{"formula": "MgHgBeS3", "sg": "Imm2", "case": "-1.5% biaxial strain in the (001) plane", "xc": "r2SCAN+rVV10", "calculated band gap [eV]": 2.0}
{"formula": "Mg4HgZnO6", "sg": "C2/m", "xc": "DFT-HSE06", "calculated band gap [eV]": 2.9}
{"formula": "ScAlPAs", "sg": "Cm", "xc": "GW (G₀W₀@r2SCAN)", "calculated band gap [eV]": 2.1}
{"formula": "Ta2Ge", "sg": "I4/mcm", "experiment": "Ta2Ge (phase not stated): band gap 0 eV (a metal, no gap)", "xc": "DFT-PBEsol", "calculated band gap [eV]": 0.0}
{"formula": "Mg2CdZnSe4", "sg": "P-4m2", "case": "+1% biaxial strain in the (110) plane", "xc": "DFT (LDA)", "calculated band gap [eV]": 1.3}
{"formula": "Sr3Sc2Ag2O5Se2", "sg": "I4/mmm", "experiment": "band gap 2.4 eV (polycrystal, 295 K, diffuse reflectance)", "xc": "DFT (LDA)", "calculated band gap [eV]": 1.2}
{"formula": "Cd3HgSTe3", "sg": "Pm", "case": "at 1.5 GPa", "xc": "DFT-r2SCAN", "calculated band gap [eV]": 0.6}
{"formula": "In4Al3As2P5", "sg": "R3m", "xc": "DFT-HSE06", "calculated band gap [eV]": 1.5}
{"formula": "CsAgPbF6", "sg": "P312", "xc": "SCAN+rVV10", "calculated band gap [eV]": 1.5}
{"formula": "Mn2B", "sg": "I4/mcm", "experiment": "Mn2B (phase not stated): band gap 0 eV (a metal, no gap)", "xc": "HSE03", "calculated band gap [eV]": 0.0}
{"formula": "BaIn2O4", "sg": "Fd-3m", "case": "at 4.5 GPa", "experiment": "BaIn2O4 (monoclinic, P21/c) at ambient pressure: band gap 2.8 eV (powder, diffuse reflectance)", "xc": "DFT-HSE06", "calculated band gap [eV]": 3.2}
{"formula": "ScTiP", "sg": "P4/nmm", "xc": "HSEsol+SOC", "calculated band gap [eV]": 0.0}
{"formula": "In2Ga3P3As2", "sg": "R3m", "case": "+1.5% biaxial strain in the (11-20) plane, other dimensions held", "xc": "DFT-HSE06", "calculated band gap [eV]": 0.7}
{"formula": "β-yttrium disilicate", "sg": "C2/m", "case": "+1.5% biaxial strain in the (100) plane, other dimensions held", "xc": "DFT-r2SCAN", "calculated band gap [eV]": 5.4}
{"formula": "Cu2TlAlS4", "sg": "I-42m", "xc": "PBE0", "calculated band gap [eV]": 1.7}
{"formula": "magnesium metaborate", "sg": "Cccm", "xc": "DFT-HSE06", "calculated band gap [eV]": 7.6}
{"formula": "SrZn", "sg": "Cmcm", "case": "on the lattice of SrAl", "xc": "DFT-PBEsol", "calculated band gap [eV]": 0.0}
{"formula": "La4Ag3Zn", "sg": "P4/mmm", "case": "at 4 GPa", "xc": "DFT-HSE06", "calculated band gap [eV]": 0.0}
{"formula": "Sc2S", "sg": "I4/mmm", "xc": "DFT-HSE06", "calculated band gap [eV]": 0.0}
{"formula": "TbFCl2", "sg": "C2/c", "xc": "DFT-HSE06", "calculated band gap [eV]": 5.6}
{"formula": "CaLiLuIn", "sg": "F-43m", "xc": "DFT-HSE06", "calculated band gap [eV]": 0.0}
{"formula": "MoBr6", "sg": "P-31m", "xc": "HSE06+D3(BJ)", "calculated band gap [eV]": 0.7}
{"formula": "gadolinium pyrosilicate", "sg": "C2/m", "case": "+1.5% biaxial strain in the (100) plane", "xc": "DD-RSH-CAM", "calculated band gap [eV]": 8.2}
{"formula": "VPb2I6", "sg": "C2/m", "xc": "DFT-HSE06", "calculated band gap [eV]": 2.8}